Simulation summary

Compound; Symmetry; Case; Functional; Volume [Å³ per atom]; experiment
hexagonal zinc silicon nitride; P-6m2; pressurized to 3 GPa; DFT (LDA); 11.0; -
blue gold (AuIn₂); -; -; DFT-PBEsol; 23.3; volume 22.91 Å³/atom (diffraction)